First-principles data

Formula	Symmetry	Functional	Result
(111)-oriented AlV surface	#65	r2SCAN meta-GGA	surface energy 1.94 J/m2
MgO₃Si orthopyroxene	-	a hybrid's calculation of manganese's light (HSE06 ΔSCF on r2SCAN+U's structure, scaled to measurement)	energy of Mn²⁺'s emission 1.839 eV
Hf₇LiN₈	#225	r2SCAN meta-GGA	magnetic moment 0.00 μB/atom
γ-TiCu	P4/nmm	RPA on RPBE's orbitals, for r2SCAN's lowest face	surface energy by the RPA 2.11 J/m²
(001)-oriented Mg₈Sn surface	#63	r2SCAN meta-GGA	work function 3.75 eV
In₅Si	#65	r2SCAN meta-GGA	density 6.66 g/cm³; energy above competing phases 184 meV/atom; cohesive energy 2.59 eV/atom; states at Fermi level 0.47 per eV per atom
(0001)-oriented PdTe₂ surface	#164	RPBE	adsorption energy of H by RPBE 0.57 eV; adsorption energy of S by RPBE 0.57 eV; adsorption energy of H less that of S by RPBE 0.00 eV
Ni2PtSi	P4/mbm	r2SCAN meta-GGA	volume 11.9 Å³/atom